DFT results

We ran HSE06 on Ba4HfO6 (space group R-3c) and found that its calculated band-gap energy is 4.51 eV. We ran r²SCAN on Nb7Te6 (space group P-1) and found that its calculated band-gap energy is 0.00 eV. We ran r2SCANh on Bi7Cd16AlSb8O48 (space group R3) and found that its calculated band-gap energy is 3.20 eV. We ran HSE06 on CuAs2O6 (space group C2/m) and found that its calculated band-gap energy is 3.65 eV. In the lab, RuGe (P213) shows a band gap of 0.15 eV (B20 cubic, ceramic, electrical resistivity). We ran r2SCANh on B20 RuGe (space group P213) and found that its calculated band-gap energy is 0.60 eV. We ran G0W0 with spin-orbit coupling on Ag2CdGeTe2Se2 (space group C2) and found that its calculated band-gap energy is 0.53 eV. In the lab, Li2CoW2O8 (P-1) shows an optical gap of 2.69 eV (powder, UV-visible spectroscopy). When Li2CoW2O8 (space group P-1) is calculated with r2SCAN+U, the calculated band-gap energy is 3.29 eV. We ran r²SCAN on Cr23C6-type Co23B6 and found that its calculated band-gap energy is 0.00 eV. Experimentally, PbO (Pbcm) has a band gap of 2.7 eV (at an unstated temperature). When β-PbO (space group Pbcm) is calculated with G0W0 with spin-orbit coupling, the calculated band-gap energy is 3.08 eV. We ran HSE06 on Rb2MoO4 (space group C2/m) and found that its calculated band-gap energy is 6.00 eV. We ran HSE06 on K2PdAs2 (space group Cmcm) and found that its calculated band-gap energy is 1.53 eV. When phenacite-type Ge3N4 is calculated with an optimally tuned hybrid with spin-orbit coupling, the calculated band-gap energy is 4.09 eV.